When NiSi₂ (Fm3̄m) (-2.4% uniaxial strain parallel to [001]) is calculated with GFN1-xTB (tight binding), the volume is 15.0 Å^3/atom. Experimentally, unstrained NiSi2 (Fm-3m) has a volume of 13.17 Å³/atom (diffraction).
When GePdPt₃Si₃ (Pm) (5 GPa) is calculated with DFT-r2SCAN, the volume is 14.9 Å^3/atom.
We ran DFT-PBEsol on ordered Sn₀.₅Ge₀.₅Se₀.₅Te₀.₅ (P4/mmm) and found that its volume is 26.5 Å^3/atom.
When Gd₂Mn₃Ru (Ama2) is calculated with PBE+U, the volume is 18.0 Å^3/atom.
When ordered Mg₀.₅Zn₀.₅S (Cm) (-1.2% (001) biaxial strain) is calculated with DFT-PBE, the volume is 21.3 Å^3/atom.
When N₂NbTi (P6̄m2) is calculated with MACE-MPA-0 (machine-learned potential), the volume is 10.4 Å^3/atom.
When InPS₃ (Immm) is calculated with PET-OMat-S (machine-learned potential), the volume is 26.8 Å^3/atom.
When ordered Ga₀.₅Al₀.₅Sb₀.₂₅As₀.₇₅ (P4̄m2) is calculated with DFT-PBEsol, the volume is 24.3 Å^3/atom.
We ran DFT-PBEsol on PbFCl-type BrFSr and found that its volume is 21.3 Å^3/atom.
We ran DFT-r2SCAN on 4H-CSi and found that its volume is 10.4 Å^3/atom. Experiment gives CSi (24-layer polytype, R3m) a volume of 10.37 Å³/atom (diffraction).
We ran MACE-MPA-0 (machine-learned potential) on As₂CoSi₂Zn (R3m) (remark: doubtful: it relaxed to a cell whose proportions differ from the given one's by over 8%) and found that its volume is 16.6 Å^3/atom.
We ran DFT-PBEsol on FeLiO₂ (C2/m) and found that its volume is 8.5 Å^3/atom.